First-principles data

formula & space group & system & functional & remark & result & measured \\
\hline
MgCdZn3Se5 & R3m & - & r²SCAN+rVV10 & - & heat of formation -0.91 eV per atom & - \\
K4ZnSb2 & R-3m & +2% biaxial strain in the (10-10) plane & r2SCAN meta-GGA & - & total energy per atom referenced to zero strain 3.295 meV atom⁻¹; mean in-plane stress (negative in compression) 0.598 GPa & - \\
cubic Ca$_4$Pt & Pm$\bar{3}$m, no. 221 & on the lattice of Ca4Ni & r2SCAN meta-GGA & - & wavenumber of the lowest-lying optical phonon at the Brillouin zone centre (negative if imaginary) 56.17 1/cm & - \\
rhombohedral magnesium telluride & R$\bar{3}$m, no. 166 & - & TASK & - & calculated minimum direct band gap 4.162 eV & MgTe (F-43m): band gap 3.67 eV (2 K) \\
orthorhombic Ni$_5$Al$_3$ & Cmmm, no. 65 & +3% biaxial strain in the (010) plane, other dimensions held & EAM (force field) & without LO-TO splitting & highest phonon wavenumber at q = 0 (without LO–TO splitting) 369 1/cm & - \\
rhombohedral ThCdNAs & R$\bar{3}$m, no. 166 & +0.75% uniaxial strain along [11-20] & SevenNet-0+D3(BJ) (machine-learned potential) & - & cell volume per atom 20.5 Å³ per atom & - \\
monoclinic ordered AlSe$_{0.5}$S$_{0.5}$ & P2/m, no. 10 & - & r2SCAN meta-GGA & - & heat of formation -0.87 eV per atom & - \\
tetragonal MgBe$_2$HgTe$_4$ & P$\bar{4}$2m, no. 111 & - & DFT-LDA & doubtful: it includes the strain energy of another functional's geometry & mixing energy relative to Be$_3$HgTe$_4$ and Mg$_3$HgTe$_4$ in the P$\bar{4}$3m structure 15.77 meV atom⁻¹ & - \\
trigonal B$_2$Al$_4$N$_5$P & P3m1, no. 156 & - & DFT (PBEsol) & - & cell volume per atom 10.2 Å³ per atom & - \\
tetragonal AuCuGa$_2$Se$_4$ & I$\bar{4}$2m, no. 121 & - & HSE06 hybrid DFT & - & cell volume per atom 23.3 Å³ per atom & - \\
tetragonal PrIrSi & P4/nmm, no. 129 & - & DFT (PBEsol) & - & heat of formation -0.94 eV per atom & - \\
rocksalt zirconium nitride & Fm$\bar{3}$m, no. 225 & +3% uniaxial strain along [111], other dimensions held & r2SCAN meta-GGA & - & mean density of states in a window of roughly ±0.2 eV centred on E$_F$ 0.334 states/eV per atom; average band velocity magnitude at E$_F$ 9.924 10⁵ m/s; orientationally averaged unscreened plasma frequency 8.538 eV; ħω_p,ab 8.553 eV; ω$_p$ ∥ c 8.509 eV; directionally averaged resistivity–mean free path product 7.056 10⁻¹⁶ Ω m² & ZrN (Fm-3m): plasma energy 8.07 eV (at room temperature, by spectroscopic ellipsometry, on an epitaxial film), plasma energy 8.07 eV (film, 295 K, Drude-Lorentz fit to published optical spectra), plasma energy 7.66 eV (film, 295 K, Drude-Lorentz fit to published optical spectra) \\
triclinic NaAgHgSiSeTe$_3$ & P1, no. 1 & - & r2SCAN meta-GGA & - & heat of formation -0.37 eV per atom & - \\
LiIrSe2 & R-3m & -3% biaxial strain in the (11-20) plane & DFT (PBEsol) & doubtful & ⟨ε$_∞$⟩ 14.95; direction-averaged n(0) 3.866 & - \\
tetragonal Sc$_3$Ru$_2$Ga & P4/mmm, no. 123 & - & HSE06 hybrid DFT & - & cell volume per atom 17.2 Å³ per atom & - \\
wurtzite ZnS & P63mc & -1.6% uniaxial strain along [11-20] & r2SCAN meta-GGA & - & cell volume per atom 19.4 Å³ per atom & unstrained ZnS (P63mc): volume 19.81 Å³/atom (diffraction) \\